Crystal  Space group  Case  Method  Result  measured
Ga6P3As2Sb  P-4m2  -  DFT-PBEsol  shear sound speed (polycrystalline) 3.022 km s⁻¹; θ_D^el 355.1 K  -
barium metaniobate  C2/m  -2.4% [001] uniaxial strain  DFT-PBEsol  lowest zone-center optical phonon frequency (negative if imaginary) 79.12 cm⁻¹  -
PtSnS₂Te₂  P3m1  +1% (0001) biaxial strain  r²SCAN+D3(BJ)  density of states within about 0.2 eV of the Fermi energy 0.267 states/eV per atom; total energy per atom referenced to zero strain 1.926 meV atom⁻¹; average in-plane stress (tensile positive) 1.056 GPa  -
Al₄TiAg₃  P4/mmm  with the lattice vectors of Ag₃CoAl₄  DFT-HSE06  lowest zone-center optical phonon frequency (negative if imaginary) 64.44 cm⁻¹  -
Al₅Cu₄Rh  P4/m  -  DFT-r2SCAN  density of states within about 0.2 eV of the Fermi energy 0.217 states/eV per atom  -
NaCl-type gallium monotelluride  -  +2.25% (001) biaxial strain  DFT-HSE06  calculated energy band gap 0.0 eV  unstrained GaTe (C2/m): band gap 1.65 eV (micro-photoluminescence)
Sc2Zr2FeRuCo2  I4mm  +2.4% biaxial strain in the (001) plane, other dimensions held  DFT-r2SCAN  density of states within about 0.2 eV of the Fermi energy 0.388 states/eV per atom; total energy per atom referenced to zero strain 20.70 meV atom⁻¹; average in-plane stress (tensile positive) 8.279 GPa  -
MoZr₅  C2/m  -  MACE-MPA-0 (machine-learned potential)  lowest zone-center optical phonon frequency (negative if imaginary) 56.81 cm⁻¹  -
MoW₂TaP₄  P3m1  -  DFT-r2SCAN  enthalpy of formation -0.6 eV per atom  -
Ga7AlS8  P3m1  +1% uniaxial strain along [11-20]  BEEF-vdW  volume 24 Å³/atom  -
AlTa₈  I4/mmm  -  BEEF-vdW  density of states within about 0.2 eV of the Fermi energy 1.052 states/eV per atom  -
ordered In₀.₆Ga₀.₂Al₀.₂As₀.₄Sb₀.₆  Cm  -  DFT-r2SCAN  average bond length from Ga to its 4 closest atoms 2.614 Å; average bond length from In to its 4 closest atoms 2.746 Å  -
strontium metavanadate  C2/m  -  PBEsol+U  calculated energy band gap 3.0 eV  -
Y₄NS₃  I4/mmm  -  BEEF-vdW  density of states within about 0.2 eV of the Fermi energy 0.376 states/eV per atom  -
AuPt₅  P4/mmm  -1.2% (001) biaxial strain  SevenNet-0 (machine-learned potential)  total energy per atom referenced to zero strain 1.904 meV atom⁻¹; average in-plane stress (tensile positive) -1.629 GPa  -
ordered In₀.₂₅Al₀.₇₅P₀.₅As₀.₅  Cmm2  -  DFT-HSE06  density ρ 3.697 g/cm³; mean distance to the closest neighbouring atom 2.429 Å; lattice parameter a 8.017 Å; unit-cell parameter b 8.041 Å; c 5.680 Å; average bond length from As to its 4 closest atoms 2.488 Å  -
ordered Cd₀.₄Zn₀.₆O  Cm  -  MACE-MPA-0 (machine-learned potential)  enthalpy of formation -1.4 eV per atom  -
Zn4SSe2Te  Pmm2  +1.2% shear strain between [100] and [010]  DFT-PBEsol  lowest zone-center optical phonon frequency (negative if imaginary) 50.18 cm⁻¹  -
Al₂InSc₃N₆  P3̄m1  -  DFT-PBEsol  static ε_r 35  -
Ti2P2TeSe  Imm2  -  DFT-r2SCAN  density ρ 5.665 g/cm³; mean distance to the closest neighbouring atom 2.564 Å; lattice parameter a 3.441 Å; unit-cell parameter b 4.962 Å; c 12.51 Å; average Ti-site bond length (9 nearest neighbors) 2.704 Å  -
RuAsTe  P2₁/c  -  DFT-r2SCAN  density ρ 8.437 g/cm³; mean distance to the closest neighbouring atom 2.549 Å; lattice parameter a 6.357 Å; unit-cell parameter b 6.334 Å; c 6.471 Å; β (conventional cell) 113.5 degrees  density 8.58 g/cm³ (arsenopyrite type, 298 K, X-ray density)
Fe₂Y₂CSi₂  C2/m  pressure: 1.5 GPa  DFT-PBEsol  volume 15 Å³/atom  -
anatase-type TaNO  -  +1.5% (001) biaxial strain, out-of-plane dimension fixed  DFT-PBEsol  static ε_r 45  -
Sb₄O₂S₂TeSe  Cm  -  GW (G0W0 from r²SCAN)  calculated energy band gap 1.3 eV  -
BiAsSe  C2/m  -  r²SCAN+D3(BJ)  volume 27 Å³/atom  -
SrBa₂O₃  Immm  -  r²SCAN+D4  m_e* 0.51 m₀  -
Ga₄B₃P₇  R3m  -  DFT-r2SCAN  volume 16 Å³/atom  -
ordered Cd₀.₆Hg₀.₄Se₀.₂Te₀.₈  R3m  -  Stillinger-Weber (force field)  lowest zone-center optical phonon frequency (negative if imaginary) 25.86 cm⁻¹  -
α-cristobalite SiO2  P41212  -  PBEsol0  calculated energy band gap 8.2 eV  SiO2 (amorphous, fused silica): band gap 9.0 eV (298 K)
Al₂Co₄TiSc  P4/mmm  -  r²SCAN+SOC  calculated energy band gap 0.0 eV  -
AlBP2  P3m1  +0.5% uniaxial strain along [1-100]  PET-OMAD-S (machine-learned potential)  volume 16 Å³/atom  -
cadmium monoxide  P6₃/mmc  -  HSE12s  calculated energy band gap 1.4 eV  CdO (Fm-3m): optical gap 2.5 eV (direct)